* antiperovskite Ti3InC: r²SCAN heat of formation -0.65 eV atom⁻¹
* Sc7Rh2Se2 [Imm2, no. 44]: r²SCAN heat of formation -1.09 eV atom⁻¹
* CuMg2AlSe4 [Pmn21, no. 31]: r²SCAN heat of formation -1.10 eV atom⁻¹
* hafnon (hafnium silicate): r²SCAN+rVV10 heat of formation -3.53 eV atom⁻¹ [measured: formation enthalpy -2050 kJ/mol, or -3.542 eV/atom (powder, 298 K, drop solution calorimetry)]
* Sr4MgIn3 [R-3m]: r²SCAN heat of formation -0.43 eV atom⁻¹
* stannite copper zinc germanium sulfide: r²SCAN+rVV10 heat of formation -0.56 eV atom⁻¹
* FeCrTeO6 [P42nm, no. 102]: r²SCAN+U heat of formation -1.71 eV atom⁻¹
* Ba2Cu2S3 [C2/m, no. 12]: HSE06 heat of formation -1.40 eV atom⁻¹